DFT results

formula & space group & case & method & calculated energy band gap [eV] & lab value \\
\hline
CuPt-ordered InAlP2 & R3m & -2.4% biaxial strain in the (0001) plane & DFT-PBEsol & 0.98 & Al0.5In0.5P (alloy, F-43m): smallest direct gap = 2.69 eV (film, 5 K) \\